Relaxed structures from a DFT study of Ba on Ta's site in Ta3N5 (Cmcm)

They can include metastable forms and reference structures, such as a clean host or a free molecule. Learned potentials proposed many of the starting structures, and made any amorphous part.

A periodic cell (BaN100Ta59, atomic moments summing to 0.8 μB), relaxed in r2SCAN with forces of up to 0.17 eV/Å left:
160
Lattice="5.8084 -5.1308 10.2984 5.8084 -5.1308 -10.2984 13.553 5.1308 0" pbc="T T T"
Ta 15.47 -1.35 -9.709
N 6.057 -4.895 -9.565
N 13.541 -1.955 -9.556
N 15.452 -2.454 -7.762
Ta 13.515 -3.099 -7.738
Ta 9.661 -3.048 -7.719
N 11.599 -2.389 -7.736
Ba 5.723 -3.74 -7.568
N 9.602 -4.631 -6.399
N 13.523 -4.638 -6.405
N 15.556 0.503 -6.408
N 21.359 -2.053 -5.971
N 17.367 -2.039 -5.97
N 9.684 -1.989 -5.853
N 13.547 -1.956 -5.929
Ta 19.365 -1.774 -5.885
Ta 9.693 -6.472 -5.795
Ta 7.691 -1.391 -5.796
Ta 11.599 -1.361 -5.776
Ta 15.473 -1.341 -5.795
N 5.791 -2.017 -5.599
N 5.823 -5.124 -5.416
Ta 13.53 -3.755 -4.566
Ta 17.351 -3.789 -4.555
Ta 9.664 -3.738 -4.536
Ta 15.498 1.379 -4.533
N 11.617 -3.17 -4.398
N 15.473 -3.184 -4.418
N 19.36 -3.121 -4.393
N 13.541 1.964 -4.412
N 3.849 -3.156 -4.299
N 7.759 -3.149 -4.299
Ta 5.807 -3.686 -4.16
N 9.691 -5.622 -3.969
N 13.577 -5.599 -3.964
N 15.465 -0.504 -3.959
N 7.85 -0.453 -3.904
N 11.626 -0.485 -3.938
N 11.625 -7.777 -2.658
N 19.356 -0.185 -2.727
Ta 9.66 -7.123 -2.598
Ta 13.598 -7.113 -2.608
N 17.405 -2.757 -2.608
N 9.717 -2.7 -2.574
N 13.561 -2.71 -2.599
N 21.302 -2.735 -2.623
Ta 11.636 -2.032 -2.593
Ta 15.476 -2.043 -2.599
Ta 3.813 -1.938 -2.563
Ta 7.819 -1.944 -2.559
N 11.597 2.398 -2.588
N 15.459 2.419 -2.569
Ta 13.532 3.118 -2.615
N 5.815 -2.451 -2.451
Ta 19.352 -2.14 -2.541
N 9.623 -5.608 -1.269
N 13.587 -5.609 -1.265
N 11.617 -0.506 -1.25
N 15.512 -0.518 -1.261
N 19.355 -0.397 -1.298
N 17.415 -5.62 -1.246
N 21.278 -5.618 -1.24
N 3.834 -0.454 -1.195
N 7.824 -0.45 -1.197
Ta 11.63 -8.793 -0.789
N 9.669 -8.294 -0.827
N 13.579 -8.25 -0.838
N 3.874 -3.17 -0.791
N 11.628 -3.171 -0.772
N 15.484 -3.181 -0.78
N 19.355 -3.182 -0.778
N 7.776 -3.138 -0.757
N 13.547 1.904 -0.806
N 9.668 1.971 -0.774
Ta 11.567 1.333 -0.672
Ta 15.537 1.33 -0.675
Ta 9.693 -3.794 -0.643
Ta 13.552 -3.808 -0.635
Ta 17.403 -3.781 -0.624
Ta 21.324 -3.755 -0.62
Ta 5.828 -3.599 -0.553
Ta 7.735 1.394 -0.615
Ta 13.551 3.495 0.522
N 11.602 -7.16 0.576
Ta 17.405 -6.502 0.595
Ta 11.632 -1.4 0.594
Ta 15.491 -1.406 0.586
Ta 19.368 -1.351 0.575
Ta 3.855 -1.328 0.616
Ta 7.797 -1.348 0.623
N 15.488 -7.113 0.71
Ta 9.712 -6.522 0.659
Ta 13.495 -6.541 0.668
N 5.818 -1.956 0.735
N 17.428 -1.984 0.722
N 21.283 -1.984 0.67
N 11.581 3.128 0.734
N 15.531 3.07 0.725
N 9.698 -1.959 0.765
N 13.561 -1.967 0.759
N 13.502 -4.656 1.207
N 17.43 -4.652 1.21
N 5.827 -4.636 1.2
N 9.738 -4.646 1.203
N 21.352 -4.633 1.219
N 15.531 0.437 1.191
N 3.82 0.503 1.24
N 7.711 0.498 1.229
N 11.574 0.459 1.19
Ta 17.421 -3.104 2.546
N 3.91 -2.459 2.537
N 15.498 -2.465 2.55
N 19.361 -2.338 2.505
Ta 11.511 1.97 2.515
Ta 15.594 1.954 2.513
N 13.556 2.681 2.485
N 9.524 -7.297 2.578
N 13.652 -7.34 2.588
Ta 5.841 -3.127 2.578
Ta 9.703 -3.13 2.563
Ta 13.546 -3.137 2.558
Ta 21.284 -3.037 2.557
N 7.761 -2.439 2.556
N 11.627 -2.441 2.559
N 13.486 -4.654 3.924
N 5.843 -4.648 3.894
N 9.752 -4.647 3.921
N 17.424 -4.647 3.896
N 15.511 0.45 3.897
N 11.607 0.459 3.896
N 5.815 -1.955 4.364
N 9.691 -1.957 4.358
N 13.565 -1.964 4.354
N 17.436 -1.985 4.358
N 21.271 -2.001 4.439
Ta 9.704 -6.508 4.514
Ta 7.763 -1.359 4.504
Ta 11.63 -1.391 4.507
Ta 15.493 -1.399 4.508
Ta 19.367 -1.375 4.522
Ta 17.424 -3.771 5.745
Ta 5.84 -3.747 5.729
Ta 15.575 1.342 5.745
Ta 9.686 -3.763 5.755
Ta 13.565 -3.778 5.756
N 3.894 -3.188 5.88
N 11.629 -3.165 5.892
N 15.494 -3.154 5.886
N 7.759 -3.142 5.866
N 19.353 -0.47 6.34
N 9.556 -5.576 6.392
N 11.625 -0.49 6.355
N 15.509 -0.494 6.355
N 9.699 -2.686 7.692
N 13.559 -2.695 7.713
Ta 11.629 -2.023 7.701
Ta 15.484 -2.019 7.705
N 19.318 -0.491 8.941
N 11.617 -3.161 9.513
Ta 9.67 -3.716 9.685

A periodic cell (BaN50Ta29, charge -1), relaxed in r2SCAN with forces of up to 0.28 eV/Å left:
80
Lattice="0 -10.2616 0 0 0 10.2984 -9.6807 -5.1308 0" pbc="T T T"
N -9.557 -15.309 0.26
N -0.027 -7.032 0.493
Ta -3.871 -11.582 0.632
Ta -5.822 -6.458 0.607
Ta -7.754 -11.63 0.697
N -3.923 -7.075 0.7
Ta -9.665 -6.899 0.687
Ta -1.966 -6.439 0.651
N -5.78 -12.197 0.751
N -7.694 -7.165 0.8
N -1.971 -1.957 0.8
N -7.767 -9.777 1.247
N -3.801 -9.717 1.242
N -5.87 -4.609 1.235
N -1.958 -4.601 1.232
Ba -0.276 -8.894 2.358
Ta -5.836 -13.312 2.586
N -7.672 -12.542 2.557
Ta -7.709 -8.267 2.638
Ta -3.92 -8.147 2.586
N -9.672 -7.548 2.62
N -5.822 -7.51 2.607
N -2.146 -7.23 2.563
Ta -1.997 -3.09 2.631
N -3.879 -2.39 2.607
N -7.793 -9.79 3.938
N -3.841 -9.731 3.913
N -5.814 -4.623 3.929
N -1.903 -4.596 3.947
N -9.175 -15.069 4.28
N -5.804 -12.21 4.418
N -7.726 -7.173 4.445
N -1.922 -1.894 4.4
Ta -7.811 -11.672 4.471
Ta -3.881 -11.582 4.545
N -3.912 -7.084 4.463
N -0.035 -7.114 4.523
Ta -1.91 -6.494 4.476
Ta -5.815 -6.466 4.566
Ta -9.646 -6.561 4.735
Ta -9.628 -13.989 5.803
Ta -7.728 -8.896 5.8
Ta -3.88 -8.846 5.763
Ta -5.787 -3.723 5.758
Ta -1.955 -3.738 5.797
N -1.946 -8.28 5.923
N -3.851 -3.113 5.907
N -7.696 -13.405 5.967
N -9.677 -8.293 6.022
N -5.822 -8.284 5.955
N -7.675 -10.734 6.354
N -3.882 -10.703 6.379
N -5.817 -5.576 6.389
N -2.035 -5.565 6.371
N -0.212 -0.462 6.566
N -9.664 -12.744 7.644
N -5.744 -12.927 7.717
Ta -7.616 -12.19 7.697
Ta -3.838 -12.213 7.733
N -3.911 -7.784 7.711
Ta -5.834 -7.103 7.731
Ta -2.027 -7.071 7.659
N -7.745 -7.808 7.763
N -1.951 -2.69 7.761
Ta -0.003 -1.949 7.793
N -2.085 -5.562 9.047
N -7.582 -10.709 9.072
N -3.864 -10.706 9.09
N -5.827 -5.573 9.082
N -9.636 -5.525 9.167
Ta -0.009 -8.549 9.412
N -7.697 -13.357 9.483
N -5.798 -8.265 9.529
N -1.977 -8.244 9.464
N -0.004 -3.218 9.579
N -3.89 -3.113 9.558
Ta -7.68 -8.912 9.666
Ta -3.875 -8.841 9.685
Ta -2.019 -3.763 9.651
Ta -5.818 -3.714 9.696

A periodic cell (BaN100Ta59, charge -1), relaxed in r2SCAN with forces of up to 0.11 eV/Å left:
160
Lattice="5.8084 -5.1308 10.2984 5.8084 -5.1308 -10.2984 13.553 5.1308 0" pbc="T T T"
N 5.914 -5.094 -10.094
Ta 15.49 -1.35 -9.662
N 13.563 -1.961 -9.524
Ba 5.522 -3.805 -7.955
Ta 9.654 -3.072 -7.734
Ta 13.536 -3.1 -7.719
N 11.612 -2.408 -7.719
N 15.481 -2.443 -7.699
N 9.661 -4.648 -6.396
N 13.539 -4.641 -6.391
N 15.544 0.505 -6.374
N 6.327 -4.843 -6.027
N 21.331 -2.082 -5.874
N 9.675 -1.986 -5.883
N 13.554 -1.956 -5.909
N 17.437 -1.957 -5.916
Ta 9.682 -6.491 -5.781
N 5.775 -2.038 -5.773
Ta 7.66 -1.434 -5.83
Ta 11.601 -1.378 -5.758
Ta 15.495 -1.34 -5.76
Ta 19.397 -1.472 -5.592
Ta 9.678 -3.735 -4.563
Ta 13.561 -3.736 -4.556
Ta 5.856 -3.801 -4.465
Ta 17.41 -3.793 -4.511
Ta 15.507 1.384 -4.505
N 3.876 -3.189 -4.361
N 11.623 -3.168 -4.387
N 15.494 -3.159 -4.408
N 7.77 -3.151 -4.329
N 19.363 -3.237 -4.342
N 13.548 1.984 -4.315
N 9.643 -5.597 -3.959
N 13.614 -5.586 -3.958
N 7.754 -0.504 -3.913
N 11.632 -0.499 -3.908
N 15.461 -0.492 -3.918
N 19.108 -0.543 -3.782
N 11.626 -7.646 -2.692
Ta 9.58 -7.081 -2.616
Ta 13.67 -7.079 -2.61
N 17.393 -2.773 -2.56
N 9.695 -2.699 -2.564
N 13.562 -2.715 -2.583
N 21.258 -2.698 -2.585
Ta 3.887 -2.015 -2.587
Ta 7.759 -2.008 -2.566
Ta 11.625 -2.043 -2.571
Ta 15.484 -2.039 -2.578
Ta 13.565 3.165 -2.562
N 5.826 -2.694 -2.531
Ta 19.303 -2.045 -2.538
N 11.615 2.419 -2.537
N 15.501 2.421 -2.54
N 9.542 -5.575 -1.261
N 13.67 -5.593 -1.253
N 17.443 -5.628 -1.216
N 21.264 -5.626 -1.201
N 3.906 -0.496 -1.208
N 7.763 -0.477 -1.206
N 11.606 -0.508 -1.224
N 15.53 -0.52 -1.224
N 19.386 -0.493 -1.185
Ta 11.616 -8.575 -0.919
N 9.635 -8.279 -0.838
N 13.603 -8.253 -0.842
N 3.909 -3.188 -0.756
N 11.628 -3.174 -0.757
N 13.567 1.89 -0.752
N 15.484 -3.171 -0.749
N 19.334 -3.19 -0.734
N 7.756 -3.141 -0.73
N 9.673 1.954 -0.737
Ta 5.842 -3.769 -0.605
Ta 9.682 -3.756 -0.636
Ta 13.563 -3.791 -0.619
Ta 17.41 -3.786 -0.596
Ta 21.283 -3.749 -0.614
Ta 11.562 1.322 -0.632
Ta 15.579 1.317 -0.635
Ta 7.74 1.363 -0.602
N 11.588 -7.076 0.477
Ta 9.646 -6.47 0.635
Ta 17.422 -6.51 0.626
Ta 3.893 -1.365 0.617
Ta 7.76 -1.364 0.63
Ta 11.626 -1.388 0.637
Ta 15.488 -1.405 0.634
Ta 19.343 -1.37 0.632
N 15.506 -7.119 0.715
Ta 13.531 -6.526 0.677
N 21.249 -1.99 0.696
Ta 13.579 3.317 0.668
N 5.818 -1.965 0.786
N 9.689 -1.959 0.777
N 13.557 -1.977 0.784
N 17.418 -2.001 0.781
N 11.585 3.115 0.79
N 15.564 3.062 0.786
N 13.507 -4.66 1.225
N 9.714 -4.629 1.216
N 15.527 0.439 1.232
N 3.807 0.486 1.226
N 7.732 0.488 1.24
N 11.601 0.462 1.233
N 17.41 -4.667 1.253
N 5.808 -4.65 1.251
N 21.396 -4.627 1.25
N 13.629 -7.408 2.542
N 9.471 -7.256 2.557
Ta 5.826 -3.124 2.58
Ta 9.694 -3.121 2.586
Ta 13.544 -3.143 2.588
Ta 17.415 -3.128 2.597
Ta 21.253 -3.043 2.588
N 3.898 -2.456 2.604
N 15.49 -2.473 2.592
N 7.758 -2.439 2.587
N 11.624 -2.434 2.586
N 19.341 -2.387 2.607
Ta 15.559 1.949 2.623
Ta 11.564 1.984 2.617
N 13.575 2.646 2.597
N 5.829 -4.654 3.944
N 13.496 -4.674 3.927
N 17.437 -4.655 3.948
N 9.732 -4.646 3.93
N 15.524 0.42 3.938
N 11.593 0.463 3.94
N 5.816 -1.96 4.403
N 9.693 -1.961 4.388
N 13.56 -1.987 4.393
N 17.429 -1.998 4.419
Ta 9.716 -6.535 4.489
N 21.265 -1.996 4.473
Ta 7.766 -1.359 4.517
Ta 11.627 -1.402 4.546
Ta 15.493 -1.422 4.56
Ta 19.363 -1.38 4.579
Ta 5.832 -3.731 5.739
Ta 9.697 -3.801 5.766
Ta 13.559 -3.821 5.771
Ta 17.432 -3.777 5.801
Ta 15.518 1.328 5.786
N 3.88 -3.185 5.931
N 7.771 -3.161 5.903
N 11.635 -3.174 5.91
N 15.495 -3.2 5.933
N 9.644 -5.616 6.399
N 11.63 -0.501 6.387
N 15.513 -0.522 6.393
N 19.351 -0.451 6.424
N 9.731 -2.692 7.705
N 13.569 -2.725 7.736
Ta 11.657 -2.03 7.73
Ta 15.494 -2.03 7.744
N 19.402 -0.431 9.106
N 11.627 -3.173 9.54
Ta 9.689 -3.756 9.681

A periodic cell (BaN100Ta59, charge -1), relaxed in r2SCAN with forces of up to 0.13 eV/Å left:
160
Lattice="5.8084 -5.1308 10.2984 5.8084 -5.1308 -10.2984 13.553 5.1308 0" pbc="T T T"
N 6.023 -5.124 -10.085
Ta 15.473 -1.351 -9.673
N 13.552 -1.966 -9.531
Ba 18.312 0.794 -8.021
Ta 9.656 -3.082 -7.73
Ta 13.537 -3.106 -7.727
N 11.614 -2.412 -7.726
N 15.483 -2.45 -7.714
N 9.672 -4.659 -6.395
N 13.538 -4.645 -6.396
N 15.563 0.517 -6.401
N 6.221 -4.803 -6.18
N 17.457 -1.917 -5.959
N 21.337 -2.072 -5.888
N 9.685 -1.993 -5.882
N 13.559 -1.953 -5.923
Ta 7.663 -1.438 -5.857
Ta 9.689 -6.496 -5.779
N 5.771 -1.983 -5.792
Ta 11.601 -1.382 -5.768
Ta 15.496 -1.334 -5.775
Ta 19.424 -1.447 -5.615
Ta 5.865 -3.778 -4.578
Ta 9.683 -3.745 -4.565
Ta 13.566 -3.74 -4.563
Ta 17.42 -3.791 -4.521
Ta 15.5 1.393 -4.512
N 3.877 -3.187 -4.399
N 7.766 -3.156 -4.375
N 11.629 -3.176 -4.4
N 15.503 -3.151 -4.432
N 19.367 -3.228 -4.357
N 13.536 1.975 -4.316
N 13.616 -5.588 -3.956
N 9.653 -5.609 -3.95
N 7.762 -0.508 -3.918
N 11.628 -0.505 -3.916
N 15.45 -0.49 -3.938
N 19.222 -0.521 -3.828
N 11.624 -7.691 -2.655
Ta 9.604 -7.099 -2.6
Ta 13.645 -7.085 -2.601
N 17.397 -2.754 -2.58
N 5.83 -2.695 -2.56
N 9.691 -2.718 -2.584
N 13.558 -2.722 -2.597
N 21.266 -2.705 -2.584
Ta 11.622 -2.056 -2.588
Ta 3.898 -2.018 -2.607
Ta 7.754 -2.015 -2.588
Ta 15.478 -2.046 -2.595
Ta 19.315 -2.042 -2.561
N 15.509 2.408 -2.562
Ta 13.568 3.163 -2.566
N 11.606 2.429 -2.541
N 9.571 -5.6 -1.249
N 13.608 -5.613 -1.245
N 17.435 -5.633 -1.224
N 21.244 -5.621 -1.206
N 3.901 -0.5 -1.221
N 7.761 -0.485 -1.219
N 11.585 -0.511 -1.242
N 15.535 -0.537 -1.242
N 19.363 -0.49 -1.213
Ta 11.635 -8.593 -0.834
N 9.633 -8.306 -0.803
N 13.603 -8.242 -0.822
N 3.917 -3.193 -0.781
N 11.622 -3.169 -0.766
N 15.472 -3.192 -0.771
N 19.323 -3.184 -0.757
N 13.571 1.841 -0.78
N 7.763 -3.152 -0.746
Ta 11.556 1.307 -0.656
Ta 15.598 1.299 -0.656
N 9.671 1.962 -0.732
Ta 5.847 -3.767 -0.633
Ta 9.683 -3.776 -0.638
Ta 13.549 -3.817 -0.616
Ta 17.402 -3.789 -0.609
Ta 21.268 -3.743 -0.62
Ta 7.735 1.356 -0.611
N 11.564 -7.188 0.606
Ta 17.409 -6.516 0.623
Ta 3.904 -1.368 0.604
Ta 7.762 -1.371 0.618
Ta 11.619 -1.394 0.627
Ta 15.476 -1.418 0.616
Ta 19.321 -1.363 0.603
Ta 13.61 3.262 0.625
N 15.495 -7.121 0.717
Ta 13.506 -6.57 0.728
Ta 9.654 -6.494 0.667
N 21.225 -1.981 0.692
N 5.823 -1.973 0.769
N 9.687 -1.967 0.768
N 13.547 -1.985 0.771
N 17.401 -2.013 0.762
N 15.584 3.031 0.762
N 11.602 3.186 0.796
N 13.48 -4.674 1.227
N 17.401 -4.669 1.241
N 5.802 -4.649 1.231
N 9.73 -4.637 1.214
N 15.54 0.423 1.215
N 3.83 0.476 1.219
N 7.733 0.481 1.23
N 11.594 0.473 1.207
N 21.361 -4.619 1.252
N 13.649 -7.408 2.562
N 9.412 -7.242 2.566
Ta 5.822 -3.131 2.568
Ta 9.688 -3.124 2.583
Ta 13.53 -3.149 2.582
Ta 17.382 -3.134 2.589
Ta 21.164 -3 2.596
N 3.904 -2.456 2.597
N 15.473 -2.473 2.583
N 7.756 -2.441 2.58
N 11.618 -2.423 2.578
N 19.288 -2.354 2.598
Ta 15.568 1.933 2.609
Ta 11.572 1.978 2.603
N 13.591 2.601 2.564
N 5.811 -4.653 3.942
N 13.505 -4.668 3.925
N 17.427 -4.656 3.941
N 9.718 -4.639 3.927
N 15.531 0.42 3.935
N 11.597 0.47 3.932
N 5.818 -1.968 4.4
N 9.69 -1.959 4.383
N 13.551 -1.987 4.389
N 17.407 -2.007 4.42
Ta 9.719 -6.534 4.477
N 21.227 -1.991 4.471
Ta 7.766 -1.363 4.516
Ta 11.622 -1.4 4.542
Ta 15.479 -1.422 4.562
Ta 19.331 -1.369 4.591
Ta 5.829 -3.728 5.742
Ta 9.688 -3.799 5.765
Ta 13.553 -3.826 5.769
Ta 17.422 -3.781 5.797
Ta 15.52 1.332 5.782
N 3.88 -3.185 5.93
N 7.764 -3.158 5.897
N 11.628 -3.169 5.906
N 15.484 -3.198 5.936
N 9.629 -5.615 6.391
N 11.627 -0.492 6.381
N 15.5 -0.517 6.39
N 19.335 -0.451 6.425
N 9.718 -2.694 7.705
N 13.561 -2.726 7.737
Ta 11.645 -2.033 7.726
Ta 15.486 -2.026 7.742
N 19.446 -0.478 9.122
N 11.622 -3.176 9.537
Ta 9.689 -3.761 9.681

A periodic cell (BaN50Ta29, charge -1), relaxed in r2SCAN with forces of up to 0.44 eV/Å left:
80
Lattice="0 -10.2616 0 0 0 10.2984 -9.6807 -5.1308 0" pbc="T T T"
N -0.002 -7.053 0.497
N -9.615 -15.265 0.557
Ta -7.771 -11.65 0.642
Ta -3.878 -11.601 0.606
Ta -5.784 -6.475 0.6
Ta -1.904 -6.497 0.635
N -5.778 -12.231 0.713
N -3.891 -7.105 0.692
Ta -9.663 -6.828 0.727
N -7.683 -7.154 0.791
N -1.971 -1.991 0.788
N -7.741 -9.784 1.228
N -3.818 -9.753 1.233
N -5.856 -4.628 1.228
N -1.92 -4.634 1.221
Ba -0.073 -8.74 2.518
Ta -5.827 -13.32 2.569
N -7.614 -12.466 2.565
Ta -7.618 -8.292 2.587
Ta -3.865 -8.181 2.573
N -9.669 -7.588 2.609
N -5.772 -7.539 2.578
N -2.104 -7.265 2.566
Ta -2.053 -3.149 2.585
N -3.893 -2.42 2.578
N -7.714 -9.79 3.925
N -3.816 -9.756 3.914
N -5.841 -4.632 3.92
N -1.943 -4.638 3.928
N -5.778 -12.234 4.427
N -7.689 -7.151 4.376
N -1.965 -1.984 4.378
N -9.576 -15.205 4.459
Ta -7.77 -11.666 4.491
Ta -3.88 -11.602 4.548
N -3.893 -7.109 4.45
Ta -9.662 -6.774 4.481
Ta -1.909 -6.509 4.493
N -0.004 -7.067 4.59
Ta -5.786 -6.474 4.554
Ta -7.678 -8.92 5.769
Ta -3.856 -8.87 5.764
Ta -1.989 -3.775 5.778
Ta -5.813 -3.742 5.763
Ta -9.674 -13.94 5.88
N -7.7 -13.389 5.945
N -9.668 -8.289 5.899
N -5.793 -8.293 5.928
N -1.953 -8.269 5.948
N -3.869 -3.15 5.915
N -7.656 -10.722 6.377
N -3.862 -10.734 6.377
N -5.809 -5.603 6.38
N -2.027 -5.581 6.382
N 0 -0.298 6.907
N -5.759 -12.95 7.722
N -9.667 -12.756 7.701
Ta -3.849 -12.268 7.724
Ta -7.671 -12.225 7.715
N -7.721 -7.882 7.728
N -3.895 -7.813 7.722
Ta -9.657 -7.27 7.721
Ta -5.798 -7.143 7.723
Ta -1.974 -7.088 7.715
N -1.939 -2.752 7.724
N -0.01 -0.26 8.348
N -7.636 -10.713 9.057
N -3.85 -10.736 9.072
N -5.807 -5.604 9.068
N -2.037 -5.571 9.053
Ta -9.68 -13.951 9.479
N -7.707 -13.392 9.489
N -5.793 -8.291 9.525
N -1.955 -8.266 9.483
N -3.873 -3.153 9.535
N -9.669 -8.252 9.559
Ta -7.672 -8.912 9.673
Ta -3.852 -8.868 9.677
Ta -2 -3.766 9.666
Ta -5.822 -3.741 9.676

A periodic cell (BaN50Ta29, charge +1), relaxed in r2SCAN with forces of up to 0.28 eV/Å left:
80
Lattice="0 -10.2616 0 0 0 10.2984 -9.6807 -5.1308 0" pbc="T T T"
N -9.673 -15.318 0.23
Ta -3.88 -11.618 0.626
N -0.013 -7.117 0.613
Ta -5.813 -6.489 0.622
Ta -0.005 -1.81 0.615
N -5.791 -12.229 0.746
Ta -7.728 -11.649 0.71
N -3.908 -7.11 0.739
Ta -1.966 -6.517 0.716
N -7.717 -7.151 0.794
N -1.978 -2.013 0.791
N -7.744 -9.791 1.235
N -3.834 -9.771 1.247
N -1.953 -4.656 1.232
N -5.876 -4.639 1.243
N -7.658 -12.559 2.588
Ba -0.021 -9.081 2.592
Ta -7.651 -8.297 2.584
Ta -3.886 -8.221 2.589
N -5.799 -7.547 2.587
N -2.055 -7.41 2.588
Ta -2.054 -3.165 2.586
Ta -5.826 -3.091 2.587
N -0.01 -2.475 2.589
N -3.899 -2.43 2.586
N -7.746 -9.788 3.946
N -3.825 -9.772 3.929
N -1.934 -4.655 3.947
N -5.874 -4.638 3.935
N -5.789 -12.229 4.426
N -7.718 -7.15 4.379
N -3.91 -7.111 4.433
N -1.978 -2.018 4.387
Ta -7.727 -11.648 4.47
Ta -1.966 -6.512 4.463
Ta -3.878 -11.619 4.553
N -0.013 -7.11 4.563
Ta -5.814 -6.488 4.557
Ta -0.003 -1.81 4.566
N 0.001 -10.187 4.959
Ta -7.692 -8.928 5.832
Ta -3.902 -8.877 5.771
Ta -2.014 -3.792 5.831
Ta -5.807 -3.746 5.774
Ta -0.018 -8.484 5.948
N -5.821 -8.274 5.928
N -3.881 -3.149 5.927
N -7.699 -13.393 5.979
N -2.001 -8.269 5.987
N -0.006 -3.228 5.983
N -0.002 -0.462 6.316
N -7.61 -10.738 6.378
N -3.883 -10.73 6.379
N -5.814 -5.597 6.382
N -2.117 -5.607 6.374
N -5.739 -12.95 7.738
Ta -7.569 -12.2 7.741
Ta -3.83 -12.224 7.74
N -7.751 -7.815 7.742
N -3.958 -7.831 7.737
N -0.01 -7.528 7.738
Ta -5.853 -7.098 7.738
Ta -2.121 -7.063 7.739
N -1.942 -2.675 7.74
Ta -0.001 -1.841 7.738
N -7.606 -10.737 9.097
N -3.876 -10.73 9.095
N -5.815 -5.598 9.092
N -2.097 -5.605 9.097
N -9.679 -5.584 9.163
N -7.702 -13.395 9.494
Ta -0.022 -8.494 9.524
N -5.82 -8.276 9.55
N -2.001 -8.27 9.487
N -0.008 -3.228 9.497
Ta -7.692 -8.924 9.639
Ta -2.018 -3.793 9.643
N -3.883 -3.152 9.551
Ta -3.904 -8.877 9.701
Ta -5.81 -3.748 9.699
